Cs2NaGdF6 (Fm-3m): theory against experiment

Lattice constant a: calculated: PBE+U 9.267 Å | lab: 9.125 Å (single crystal, 293 K, single-crystal X-ray diffraction)